formula & symmetry & system & measured & method & remark & result \\
\hline
AlBaGe & P-6m2 & (0001) plane strained biaxially by +1.5% & - & DFT (PBEsol) & - & D(E) averaged from about 0.2 eV below to about 0.2 eV above EF 0.567 states/eV per atom; Fermi velocity averaged over the Fermi surface 4.575 10⁵ m/s; strain energy 4.647 meV per atom; average in-plane normal stress (+ tensile, − compressive) 1.704 GPa \\
Ca3MnReS7 & I4mm & - & - & DFT (PBEsol) & - & formation energy from the elements -1.0 eV/atom \\
Zn2TiMnO6 & P4/mmm & - & - & DFT (PBE) & - & cell volume per atom 11 Å3/atom \\
AlGa2InO6 & R3 & - & - & MACE-MPA-0 (machine-learned potential) & - & cell volume per atom 10 Å3/atom \\
Ir2NiPtSi4 & Pm & - & - & DFT (PBE) & - & formation energy from the elements -0.7 eV/atom \\
zinc-blende InP & F-43m & +1% biaxial strain in the (001) plane, other dimensions held & - & Vashishta (force field) & - & strain energy 2.438 meV per atom; average in-plane normal stress (+ tensile, − compressive) 1.508 GPa \\
AgNaO & Pnma & P = 8 GPa & AgNaO (I-4m2) at ambient pressure: volume = 17.37 Å³/atom (diffraction) & DFT (PBE) & - & cell volume per atom 13 Å3/atom \\
Al5GaN6 & P31m & - & - & DFT (PBEsol) & - & formation energy from the elements -1.4 eV/atom \\
CoFeMn4O8 & F-43m & - & - & PBE+U & - & cell volume per atom 11 Å3/atom \\
Ba3O9Ti2Zr & P4mm & (001) plane strained biaxially by -1% & - & SevenNet-l3i5 (machine-learned potential) & - & strain energy 1.973 meV per atom; average in-plane normal stress (+ tensile, − compressive) -2.209 GPa \\
Na4SSe & Amm2 & - & - & DFT (PBE) & - & hole eff. mass (directional harmonic avg.) 0.472 m_0 \\
tetragonal CoLa2O4 & I4/mmm & uniaxial strain ∥ [100]: -2% & - & DFT (PBE) & doubtful & total magnetic moment per atom 0.3 Bohr magnetons per atom \\
AlBiNb & Cc & - & - & DFT (PBE) & - & theoretical E_gap 0.0 eV \\
CdMgNa2 & P63/mmc & uniaxial strain ∥ [1-100]: +4.5% & - & MACE-MPA-0 (machine-learned potential) & without LO-TO splitting & highest-frequency Γ mode without LO–TO splitting 183 cm-1 \\
Hf2O9Pb3Ti & P4/mmm & P = 4 GPa & - & DFT (PBE) & - & a 4.077 angstrom; unit cell dimension c 12.13 angstrom; mass density 9.638 g/cm³; average nearest-neighbor distance ⟨dNN⟩ 2.170 angstrom; minimum first-shell distance around O 1.911 angstrom; first-shell O bond distance (max.) 2.090 angstrom \\
HfO4Sn & Cmmm & - & - & DFT (PBEsol) & doubtful: it includes the strain energy of another functional's geometry & formation energy from the elements -2.6 eV/atom \\